Computed values

## InPuSn2Br8 in P-1
r2SCAN+U results
average volume per atom: 37.4 Å3/atom

## TaHfLaN3 in P21/m
r2SCAN results
average volume per atom: 13.2 Å3/atom

## AmAt3 in R-3
r2SCAN+rVV10 results
average volume per atom: 46.4 Å3/atom

## CePaMoO6 in P-31c
r2SCAN+U results
average volume per atom: 14.4 Å3/atom

## Na2PaNpN4 in P2/m
r2SCAN results
average volume per atom: 15.2 Å3/atom

## MnC6H2O4N2·2H2O in P-1
r2SCAN+rVV10 results
average volume per atom: 9.4 Å3/atom
measured: volume = 10.04 Å³/atom (293 K, diffraction)

## ZnAu2Pd2 in I4/mmm
r2SCAN results
average volume per atom: 15.5 Å3/atom

## KMgPaTe3 in P21/m
r2SCAN+rVV10 results
average volume per atom: 35.0 Å3/atom

## Y2Ir4CuP3 in P-4m2
r2SCAN results
average volume per atom: 16.0 Å3/atom

## C22H17As in P21
r2SCAN+rVV10 results
average volume per atom: 9.7 Å3/atom

## Y2TeSe in P63/mmc
r2SCAN+rVV10 results
average volume per atom: 26.1 Å3/atom

## M′-TaNdO4
r2SCAN results
average volume per atom: 13.2 Å3/atom
measured: TaNdO4 (C2/c): volume = 13.06 Å³/atom (diffraction)

## Ta4GeSi in P4/mcc
r2SCAN results
average volume per atom: 16.4 Å3/atom

## Cu7Pt5 in C222
r2SCAN results
average volume per atom: 13.3 Å3/atom

## In2Ba3TeO9 in P-3m1
r2SCAN results
average volume per atom: 14.5 Å3/atom

## LaY3Co8P8 in P4/mmm
r2SCAN results
average volume per atom: 14.3 Å3/atom